Within PBEsol, CdZnS2 [Cm] (shear strain of +3.6% between the [100] and [010] directions) is found to have an average nearest-neighbor distance ⟨dNN⟩ of 2.373 Å, a shortest Zn–X distance (X in the first shell) of 2.308 Å and a maximum first-shell Zn–neighbour separation r_max of 2.377 Å.
Within LAK, Heusler TiNi2Ga [Fm-3m] is found to have a mean density of states in a window of roughly ±0.2 eV centred on EF of 0.801 states/eV per atom and an avg. Fermi velocity vF of 2.956 10⁵ m/s.
Within PBEsol, MnFePd3Ni3 [Pmm2] is found to have a cell volume per atom of 12.5 Å3/atom.
Li3Ga [Fm-3m] (same cell size and shape as Li3Ag) was studied in PBE+SOC, where its mean density of states in a window of roughly ±0.2 eV centred on EF equals 0.379 states/eV per atom and its avg. Fermi velocity vF equals 8.324 10⁵ m/s.
Within LDA, Ta2Nb2Si3Ge [Pm] (biaxially strained by -0.75% in the (001) plane) is found to have a mean density of states in a window of roughly ±0.2 eV centred on EF of 0.388 states/eV per atom.
Within PBEsol, TaNbN2 [P-6] is found to have a cell volume per atom of 11.2 Å3/atom.
V2NbTa2C5 [Imm2] was studied in PBE, where its cell volume per atom equals 10.4 Å3/atom.
Within PBE, Cu2GaAlO4 [P-3m1] is found to have an electron effective mass of 0.53 m_0.
Ti3MoN2 [Imm2] (uniaxial strain ∥ [001]: +3%, transverse dimensions constant) was studied in r²SCAN, where its mean density of states in a window of roughly ±0.2 eV centred on EF equals 0.670 states/eV per atom, its E_strain equals 8.654 meV per atom and its uniaxial normal stress (compression negative) equals 7.531 GPa.
SiO2 [P213] was studied in PBE, where its frequency of the lowest Γ-point optical mode (negative values denote imaginary frequencies) equals -28.72 cm⁻¹ and its direction-averaged optical dielectric constant equals 2.185. In experiments on SiO2 (α-quartz, P3121), the electronic permittivity is 2.4.
AlGaN2 [P4/mmm] was studied in PBE+D3, where its second-order elastic constant C33 equals 389.0 GPa, its second-order elastic constant C44 equals 256.2 GPa, its Poisson's ratio (Hill) equals 0.195, its longitudinal wave speed cL in a polycrystal equals 9.186 km/s, its speed of sound (shear waves, polycrystal) equals 5.652 km/s and its Debye characteristic temperature from elastic data equals 892.8 K.
hexagonal Y2O3 [P-3m1] (biaxially strained by -1% in the (10-10) plane) was studied in PBEsol, where its E_strain equals 1.276 meV per atom and its mean in-plane stress (negative in compression) equals -1.391 GPa.
W4Ag [I4/m] was studied in rSCAN (remark: doubtful: it includes the strain energy of another functional's geometry), where its formation energy per atom equals 0.51 eV per atom.
Within PBE, a nanosheet of ZrSSe (remark: doubtful) is found to have a CBM depth below vacuum of 5.10 eV.
Within PBEsol, Fe4N [Pm-3m] is found to have a bulk modulus B0 of 158 GPa. Experiment gives it a bulk modulus of 144.4 GPa (cubic, powder, 300 K, synchrotron XRD in diamond anvil cell).
Within PET-MAD-S 1.6 (machine-learned potential), SiGe [P2/c] (biaxially strained by +1.5% in the (001) plane) is found to have an E_strain of 3.991 meV per atom and a mean in-plane stress (negative in compression) of 2.456 GPa.